| formula | space group | system | theory | result | measured |
|---|---|---|---|---|---|
| tetragonal lead titanium tantalum oxide (Pb2TiTaO6) | P4/mmm | +1.6% uniaxial strain along [110], other dimensions held | DFT (LDA) | calculated electronic band gap 0.00 eV | - |
| trigonal ordered CdSe0.5Te0.5 | P3m1 | - | DFT-PBE | atomic volume 33.5 Å^3/atom | - |
| rhombohedral VHfCN | R3m | - | DFT-r2SCAN | electronic DOS in a window of about ±0.2 eV centered on the Fermi energy 0.425 states/eV per atom; ⟨vF⟩ 4.177 10⁵ m/s | - |
| Sr3AsSb | Pm-3m | at 0.5 GPa | BLYP | atomic volume 40.7 Å^3/atom | - |
| orthorhombic Ni-In-Ga-Zn compound Ni4InGaZn2 | Pmmm | - | DFT-PBEsol | mass density 9.142 g cm⁻³; nearest-neighbor distance averaged over all atoms 2.494 Å; a-axis lattice constant 2.905 Å; cell parameter along the b axis 5.533 Å; length of lattice vector c 6.216 Å; average of the 8 shortest interatomic distances from the Zn site 2.521 Å | - |
| monoclinic sodium silver aluminum sulfide (NaAgAl2S4) | C2/m | at 1 GPa | HSE06@PBE | calculated smallest valence-to-conduction band gap at the same k-point 3.366 eV | - |
| rhombohedral ordered AlP0.5Sb0.5 | R3m | -1.6% biaxial strain in the (11-20) plane | DFT-PBEsol | strain perpendicular to the (11-20) plane 1.122 % | - |
| hexagonal diamond elemental silicon | P6_3/mmc | - | DFT-PBEsol | atomic volume 20.0 Å^3/atom | Si (Fd-3m): volume = 20.02 Å³/atom (300 K, diffraction) |
| MoCoZn2 | P4/mmm | +6.75% shear strain between [001] and [110] | DFT-PBE | net spin moment 0.42 μ_B/atom | - |
| tetragonal PbZn2PSb | P4mm | at 2 GPa | DFT-r2SCAN | electronic DOS in a window of about ±0.2 eV centered on the Fermi energy 0.368 states/eV per atom | - |
| orthorhombic ordered Ta0.25Nb0.75C | Cmmm | - | DFT-PBE | ΔEf -0.63 eV per atom | - |
| monoclinic gold bismuth sulfide (AuBiS4) | P2/m | - | DFT-PBEsol | ΔEf -0.10 eV per atom | - |